CrSiS3, free-standing 2D crystal
functional: DFT-LDA
remark: not the ground state
net magnetization: 0.60 μ_B/atom

TaTi3Si4 in Fmmm
functional: DFT (PBE)
formation energy from the elements: -0.45 eV per atom

tetragonal VTaC2 in I4_1/amd, #141, Mn_Ta, site fraction 1/8
functional: DFT (PBEsol)
electronic density of states near the Fermi level (within about 0.4 eV): 0.514 states/eV per atom
spin polarization near E_F: 2.22 %
net spin magnetic moment per cell: 2.204 Bohr magnetons
highest spin moment of any atom: 1.853 Bohr magnetons

Mo3S4Te2, neutral V_S (site 1 of 4) in a sheet, calculated in a cell of 27 atoms
functional: DFT (PBEsol)
thickness between the outermost atoms: 3.581 Å
mean outward displacement of first-shell atoms from the defect site: -0.031 Å
maximum host-atom displacement Δr_max: 0.086 Å

orthorhombic ordered W0.5Mo0.5Si2 in Cmmm, #65
functional: DFT (PBE)
formation energy from the elements: -0.42 eV per atom

rhombohedral SnHfGe2 in R3m, #160, (11-20)-oriented surface, t_film = 8.7 Å
functional: DFT (PBE)
remark: doubtful: the cells may differ in a second way, such as a distortion that only some of them made, so their differences needn't come from the stated change
electron work function: 4.54 eV

orthorhombic AuCuSn2 in Imm2, #44
functional: DFT (PBE)
electronic density of states near the Fermi level (within about 0.2 eV): 0.335 states/eV per atom

trigonal ordered Mg0.5Cd0.5S0.5Se0.5 in P3m1, #156
functional: revPBE
calculated electronic band gap: 1.57 eV

rhombohedral GaS in R-3m, #166
functional: HSE06 hybrid DFT
calculated min. direct gap: 2.459 eV
experimental value: GaS (3-layer polytype, R-3m): band gap = 2.55 eV (film, room-temperature photoluminescence)

Ag3In, (111) surface slab, ca. 10 Å thick
functional: DFT (PBE)
lattice parameter a: 5.990 Å
mean nearest-neighbour distance: 2.967 Å
thickness between the outermost atoms: 7.891 Å

Si3CGe2 in P3m1, (11-20) surface, 3.6 Å film
functional: DFT (PBE)
surface formation energy: 0.46 J/m2

Ta2O5 in Cmmm, (100) surface, 3.9 Å film
functional: HSE06@PBE
calculated electronic band gap: 4.79 eV
experimental value: bulk Ta2O5 (Amm2): band gap = 4.0 eV (powder, diffuse reflectance)

orthorhombic ordered Mg0.25Cd0.25Zn0.5O in Amm2, #38
functional: MACE-MPA-0 (machine-learned potential)
remark: without LO-TO splitting
maximum zone-center phonon frequency (no LO-TO splitting): 549 cm^-1

orthorhombic SbVTe4 in Pmn2_1, #31
functional: PET-OMAD-S (machine-learned potential)
frequency of the lowest Γ-point optical mode (negative values denote imaginary frequencies): 18.51 cm^-1

trigonal Al2NP in P3m1, #156, (11-20)-oriented surface, t_film = 6.9 Å
functional: DFT (PBEsol)
IP: 5.31 eV

tetragonal ordered Al0.5Ga0.5Sb in P-4m2, #115
functional: WC
volume per atom: 28.8 Å^3/atom

trigonal TaMoN2 in P3m1, #156
functional: DFT (PBEsol)
electronic density of states near the Fermi level (within about 0.2 eV): 0.626 states/eV per atom
mean Fermi velocity ⟨v_F⟩: 3.020 10⁵ m/s
G_VRH: 53.81 GPa
Young's modulus (Voigt–Reuss–Hill average): 151.1 GPa
elastic stiffness constant C11: 342.7 GPa
elastic stiffness constant C12: 143.2 GPa

AuInNI in C2
functional: DFT (PBE)
lattice parameter a: 7.777 Å
unit-cell edge length b: 13.37 Å
lattice constant c: 5.783 Å
density: 7.473 g/cm3
mean nearest-neighbour distance: 2.328 Å
mean Au–neighbor distance (2 nearest neighbors): 2.098 Å

triclinic ordered Mg0.25Zn0.625Cd0.125O in P1, #1
functional: HSE06@PBE
calculated electronic band gap: 2.76 eV

tetragonal KLiZnS2 in I-4m2, #119
functional: PET-OMAD-S (machine-learned potential)
volume per atom: 19.9 Å^3/atom

4H-CdI2 in P6_3mc, #186
functional: PBE+D3(BJ)
direction-averaged hole mass m_h (harmonic mean): 0.719 m0

monoclinic ZrSnSe2Te2 in P2/m, #10, free-standing 2D crystal, 1-layer-thick film
functional: DFT-LDA
cleaving energy: 0.26 J/m2

rhombohedral ordered In0.5Ga0.5Te in R-3m, #166, (11-20)-oriented surface, t_film = 4.3 Å
functional: DFT (PBEsol)
electron affinity (EA): 4.78 eV

tetragonal ZnO in P4_2/mnm, #136, (100)-oriented surface, t_film = 5.5 Å
functional: DFT (PBEsol)
IP: 5.45 eV
experimental value: ZnO (P63mc): ionisation energy = 7.82 eV (photoemission threshold)